DFT results

lead dichloride in P4_2/mnm
functional: MACE-MPA-0 (machine-learned potential)
volume: 35 Å³/atom
lab value: PbCl2 (Pnma): volume 25.91 Å³/atom (diffraction)

HfTiCl8 in P2
functional: PET-MAD-S 1.6+D3(BJ) (machine-learned potential)
volume: 26 Å³/atom

Ti2CSe2 in I4/mmm
functional: rev-vdW-DF2
volume: 19 Å³/atom

Mn3TlTe3 in P6_3/m
functional: LDA
volume: 22 Å³/atom

hexagonal close-packed nickel
functional: LDA
volume: 10 Å³/atom
lab value: Ni (Fm-3m): volume 10.94 Å³/atom (293 K, diffraction)

ordered Ga0.5Al0.5N in P4/mmm, (001) biaxial strain, ε = +0.8%
functional: LDA
volume: 9 Å³/atom

zinc silicon nitride in R-3m
functional: PBEsol
volume: 9 Å³/atom

ordered Ga0.2Al0.8As in Cm
functional: r2SCAN
volume: 23 Å³/atom

ordered Cd0.6Zn0.4O in R-3m
functional: MACE-MPA-0 (machine-learned potential)
volume: 12 Å³/atom

HfZrNbN3 in P3m1
functional: PBE
volume: 12 Å³/atom

Pt2CuAl5 in Pm
functional: PBEsol
volume: 15 Å³/atom

Co2Ag2AlAs in P3m1, +4.5% uniaxial strain along [0001]
functional: PET-OMat-S (machine-learned potential)
volume: 16 Å³/atom

RuCuAl4 in P4/nmm
functional: PBE
volume: 17 Å³/atom

BaSrAsI in R3m
functional: PBE
volume: 40 Å³/atom

ordered Ba0.5Ca0.5TiO3 in P4/mmm
functional: PBEsol
volume: 12 Å³/atom

cubic perovskite rubidium germanium triiodide, at 2 gigapascals
functional: PBE
volume: 39 Å³/atom
lab value: RbGeI3 (Pm-3m) at ambient pressure: volume 43.07 Å³/atom (diffraction)

ordered W0.5Mo0.5S1.5Se0.5 in P3m1, (0001) biaxial strain, ε = -2.25%
functional: GFN1-xTB (tight binding)
remark: doubtful: it relaxed to a cell whose proportions differ from the given one's by over 8%
volume: 17 Å³/atom

LiInIr4O8 in F-43m, (001) biaxial strain, ε = +2%
functional: PET-MAD-S 1.6 (machine-learned potential)
volume: 12 Å³/atom

barium titanium oxide in Amm2
functional: PW91
volume: 13 Å³/atom
lab value: volume 12.87 Å³/atom (diffraction)

Tl2CsScF6 in I4/m, at 8 gigapascals
functional: PBEsol
volume: 17 Å³/atom

ordered As2Se0.5S0.5 in P3m1
functional: LDA
volume: 20 Å³/atom

AgNi in P3m1
functional: EAM (force field)
volume: 14 Å³/atom

AuAl in R-3m
functional: PBE
volume: 18 Å³/atom

aluminium antimonide in F-43m
functional: r2SCAN
volume: 30 Å³/atom
lab value: volume 28.86 Å³/atom (diffraction)